DFT results

MgCd2Zn3S6 [P3m1]; r²SCAN; volumetric mass density: 4.017 g/cm³; mean nearest-neighbour distance: 2.380 Å; cell parameter a: 3.946 Å; unit-cell edge length c: 19.55 Å; avg. NN distance at the S site (4 neighbors): 2.428 Å
Sn6Ga2Mn [P-62m, #189]; r²SCAN (remark: not the ground state); volumetric mass density: 7.064 g/cm³; mean nearest-neighbour distance: 2.873 Å; cell parameter a: 7.629 Å; unit-cell edge length c: 4.229 Å; mean first-shell distance ⟨R⟩ for the Sn site: 3.282 Å
BaAuP [P63/mmc]; PBEsol; volumetric mass density: 8.156 g/cm³; mean nearest-neighbour distance: 2.805 Å; cell parameter a: 4.358 Å; unit-cell edge length c: 9.044 Å; avg. NN distance at the Au site (3 neighbors): 2.516 Å [experimental value: a = 4.407, c = 8.998 Å (diffraction)]
AgCu3ScMg [R3m, #160]; r²SCAN; volumetric mass density: 6.564 g/cm³; mean nearest-neighbour distance: 2.661 Å; cell parameter a: 5.014 Å; unit-cell edge length c: 12.82 Å; mean Cu–neighbor distance (6 nearest neighbors): 2.532 Å; mean Ag–neighbor distance (6 nearest neighbors): 2.581 Å
SnPdAu [Imm2, #44]; r²SCAN; volumetric mass density: 11.68 g/cm³; mean nearest-neighbour distance: 2.765 Å; cell parameter a: 3.462 Å; cell parameter along the b axis: 4.185 Å; unit-cell edge length c: 8.288 Å; avg. NN distance at the Pd site (4 neighbors): 2.755 Å
V2HfC2 [R-3m, #166]; r²SCAN; volumetric mass density: 8.728 g/cm³; mean nearest-neighbour distance: 2.084 Å; cell parameter a: 3.051 Å; unit-cell edge length c: 21.56 Å; avg. NN distance at the Hf site (6 neighbors): 2.286 Å
In8TaHf3 [I4/mmm, #139]; r²SCAN; volumetric mass density: 9.914 g/cm³; mean nearest-neighbour distance: 2.932 Å; cell parameter a: 6.120 Å; unit-cell edge length c: 14.62 Å; mean Hf–neighbor distance (12 nearest neighbors): 3.090 Å; mean Ta–neighbor distance (12 nearest neighbors): 3.081 Å
InAl2Te3 [C2/m]; r²SCAN+D3(BJ); volumetric mass density: 4.623 g/cm³; mean nearest-neighbour distance: 2.631 Å; cell parameter a: 18.44 Å; cell parameter along the b axis: 4.142 Å; unit-cell edge length c: 10.81 Å; conventional unit cell angle β: 106.2 °
RbC2O2 [C2/m, #12]; PBEsol; volumetric mass density: 2.822 g/cm³; mean nearest-neighbour distance: 1.573 Å; cell parameter a: 11.06 Å; cell parameter along the b axis: 6.875 Å; unit-cell edge length c: 4.382 Å; conventional unit cell angle β: 90.77 ° [experimental value: a = 10.791, b = 6.849, c = 4.452 Å (295 K, X-ray powder diffraction, on the paper's own axes)]
SiN2 [Pa-3], -1.2% biaxial strain in the (001) plane; r²SCAN; volumetric mass density: 4.342 g/cm³; mean nearest-neighbour distance: 1.600 Å; shortest N–X distance (X in the first shell): 1.465 Å; maximum distance from N to its first-shell neighbors: 1.465 Å; strain perpendicular to the (001) plane: 0.444 %
Ga2NiO4 [P-3m1, #164]; rVV10; volumetric mass density: 5.432 g/cm³; mean nearest-neighbour distance: 1.894 Å; cell parameter a: 3.158 Å; unit-cell edge length c: 9.281 Å; avg. NN distance at the Ni site (6 neighbors): 2.094 Å
PdRhLa2 [Amm2, #38]; r²SCAN; volumetric mass density: 8.248 g/cm³; mean nearest-neighbour distance: 2.941 Å; cell parameter a: 4.429 Å; cell parameter along the b axis: 4.000 Å; unit-cell edge length c: 11.07 Å; mean first-shell distance ⟨R⟩ for the Rh site: 2.877 Å
CuRuP [F-43m, #216]; r²SCAN; volumetric mass density: 8.076 g/cm³; mean nearest-neighbour distance: 2.355 Å; cell parameter a: 5.439 Å; avg. NN distance at the Cu site (4 neighbors): 2.355 Å
In3AlAs2P2 [Cmm2]; HSE06; volumetric mass density: 4.737 g/cm³; mean nearest-neighbour distance: 2.483 Å; cell parameter a: 8.315 Å; cell parameter along the b axis: 8.344 Å; unit-cell edge length c: 5.893 Å; mean P–neighbor distance (4 nearest neighbors): 2.525 Å
Sn2Co2Sr [I4/mmm, #139]; r²SCAN; volumetric mass density: 7.027 g/cm³; mean nearest-neighbour distance: 2.680 Å; cell parameter a: 4.293 Å; unit-cell edge length c: 11.36 Å; avg. NN distance at the Sn site (4 neighbors): 2.497 Å
LaCu [P63/mmc]; r²SCAN; volumetric mass density: 6.653 g/cm³; mean nearest-neighbour distance: 2.728 Å; cell parameter a: 4.986 Å; unit-cell edge length c: 4.694 Å; avg. NN distance at the Cu site (8 neighbors): 2.918 Å